{"formula": "Bi4Te4SeS", "sg": "No. 10", "case": "lattice fixed to that of Sn4Te4SeS", "xc": "HISS", "calculated band gap [eV]": 0.6}
{"formula": "Sb2S2Se", "sg": "No. 160", "expt.": "Sb2S2Se (alloy, Pnma): band gap 1.42 eV (film, optical transmission)", "xc": "r²SCAN+D3(BJ)", "calculated band gap [eV]": 0.5}